orthorhombic MgSnPAs (I212121) / DFT (PBEsol) / K_0 56 GPa
rhombohedral ordered Mg0.75Zn0.25S (R-3m) / DFT (PBEsol) / cell volume per atom 17.0 Å³ per atom
monoclinic Ba4NaCuO6 (C2/m) / HSE06 hybrid DFT / enthalpy of formation -2.05 eV atom⁻¹
ScAlGe (Cmcm) / PET-OMat-S (machine-learned potential) / cell volume per atom 18.2 Å³ per atom
Nb3W (Pm-3n) / HSE06 hybrid DFT / cell volume per atom 17.6 Å³ per atom
orthorhombic Sr2MnO3 (Immm), -1% axial strain in the [010] direction / HSE06 hybrid DFT (remark: doubtful: the k-mesh, or the interpolation on it, may be too coarse) / largest local spin magnetic moment μ_spin 3.447 Bohr magnetons
cubic LiYPdSn (F-43m) / PET-OMat-S (machine-learned potential) / enthalpy of formation -0.81 eV atom⁻¹
trigonal Ge6S5Se (P-3m1) / DFT (PBEsol) / elastic stiffness coefficient c44 74.41 GPa / Poisson's ratio (Voigt–Reuss–Hill average) 0.202 / polycrystalline longitudinal sound velocity 5.415 km s⁻¹ / aggregate shear-wave velocity V_S 3.309 km s⁻¹ / elastic Debye temperature θ_D 404.8 K
monoclinic ordered InSe0.5S0.5 (Cm) / HSE06+D3(BJ) / computed band gap E_g 1.86 eV
monoclinic AgNCO (P21/m) / r²SCAN+D3(BJ) / cell volume per atom 14.1 Å³ per atom [experiment: volume = 14.89 Å³/atom (diffraction)]
cubic ordered Ga0.75Al0.25N (P-43m), under biaxial strain of +2.4% in the (001) plane / r2SCAN meta-GGA / minimum optical phonon frequency ω_min at the Γ point (imaginary modes negative) 185.5 cm⁻¹ / Tr(κ_L)/3 at 300 K 108.0 W/(m·K) / 300 K lattice thermal conductivity (LTC) transverse to the c axis 110.6 W/(m·K) / c-axis component of the lattice thermal conductivity tensor at 300 K 102.8 W/(m·K) / isotopically pure lattice thermal conductivity κ_pure at 300 K, averaged over x, y and z 117.3 W/(m·K)
orthorhombic TiNbMo (Imma) / HSE06 hybrid DFT / mean density of states in a window of roughly ±0.2 eV centred on E_F 0.925 states/eV per atom
tetragonal Na2ZnSiSe4 (I-42m) / r2SCAN meta-GGA / electron effective mass m* 0.41 m0
tetragonal RbSrH2F (P4/mmm) / WC / elastic stiffness coefficient c13 12.02 GPa / elastic stiffness coefficient c33 108.3 GPa / elastic stiffness coefficient c44 13.26 GPa / Poisson's ratio (Voigt–Reuss–Hill average) 0.249 / polycrystalline longitudinal sound velocity 4.057 km s⁻¹ / aggregate shear-wave velocity V_S 2.346 km s⁻¹
monoclinic Li2GaRhO4 (P2/m), constrained to the Li2InRhO4 lattice / r²SCAN+D3(BJ)-ATM / mean electronic dielectric constant ε_∞ 4.775 / zero-frequency electronic refractive index (directional average) 2.185
Li2LaScTe4 (P2/m) / r2SCAN meta-GGA / minimum optical phonon frequency ω_min at the Γ point (imaginary modes negative) 47.92 cm⁻¹
tetragonal B2PSb (I-42d), constrained to the B2PAs lattice / DFT-LDA / computed band gap E_g 0.89 eV
monoclinic ordered MgGeP1.5Sb0.5 (C2) / r2SCAN meta-GGA / enthalpy of formation -0.31 eV atom⁻¹
In2Ga3BAs6 (Pmm2) / AM05 / enthalpy of formation -0.10 eV atom⁻¹
monoclinic ordered Ga0.5Al0.5As (P21/m) / r2SCAN meta-GGA / cell volume per atom 23.4 Å³ per atom
tetragonal MgZr6Al (P4/mmm) / PET-OMat-S (machine-learned potential) / cell volume per atom 21.7 Å³ per atom
rhombohedral ZnAlSbTe (R3m) / PET-OMAD-S+D3(BJ) (machine-learned potential) / enthalpy of formation -0.17 eV atom⁻¹
monoclinic Se2S (C2) / r²SCAN+D3(BJ) (remark: doubtful: it relaxed to a cell whose proportions differ from the given one's by over 8%) / cell volume per atom 26.3 Å³ per atom
WP2 (Cmc21), +2% biaxial strain in the (001) plane, other dimensions held / r2SCAN meta-GGA / mean NN distance 2.291 angstrom / shortest bond length from P to its first coordination sphere 2.177 angstrom / largest P–ligand distance in the first coordination shell 2.177 angstrom
kotulskite (PdTe) (P63/mmc), uniaxially strained by +2.4% along [1-100], zero transverse strain / DFT (PBEsol) (remark: without LO-TO splitting) / maximum zone-center phonon frequency (no LO-TO splitting) 183 cm⁻¹
triclinic MgGaAlSeSTe2 (P1) / r2SCAN meta-GGA / mean electronic dielectric constant ε_∞ 6.024 / zero-frequency electronic refractive index (directional average) 2.454
ScBiAs2Se4Te2 (Cm) / MS0 (remark: doubtful: it includes the strain energy of another functional's geometry) / enthalpy of formation -0.48 eV atom⁻¹
tetragonal LaVO4 (I41/amd) / r2SCAN meta-GGA / Hill shear modulus 35.59 GPa / E_VRH 96.93 GPa / elastic stiffness coefficient c11 201.3 GPa / elastic stiffness coefficient c12 37.27 GPa / elastic stiffness coefficient c13 79.12 GPa / elastic stiffness coefficient c33 293.9 GPa
LuCoPO (P4/nmm) / DFT (PBEsol) / net magnetization 0.11 Bohr magnetons per atom
monoclinic Lu2Ti2O7 (C2/m), uniaxially strained by +3% along [001], zero transverse strain / HSE06 hybrid DFT (remark: without LO-TO splitting) / maximum zone-center phonon frequency (no LO-TO splitting) 842 cm⁻¹
Ga2At3 (I41/amd), -1.5% biaxial strain in the (110) plane / SCAN+rVV10 / cell volume per atom 35.2 Å³ per atom
Be2Cd3STe4 (Imm2), at 4 GPa / MACE-MPA-0+D3(BJ) (machine-learned potential) / cell volume per atom 25.1 Å³ per atom